With GW (G₀W₀@r²SCAN), we obtain for HfSe2 (space group R-3m) a calculated direct band gap of 2.53 eV, a quasiparticle renormalization factor Z at the VBM of 0.77, a quasiparticle renormalization factor Z at the CBM of 0.77, a calculated band gap with SOC of 1.21 eV and a calculated lowest direct energy gap with spin–orbit effects of 2.30 eV. Experiment gives HfSe2 (1T, P-3m1) a smallest direct gap of 2.02 eV (reflectivity). Experiment gives HfSe2 (P-3m1) a band gap of 1.13 eV (n-type).
With HSE06, we obtain for Rb2Er2ZrS6 (space group C2/m) (remark: 4f levels left out) a calculated direct band gap of 3.16 eV.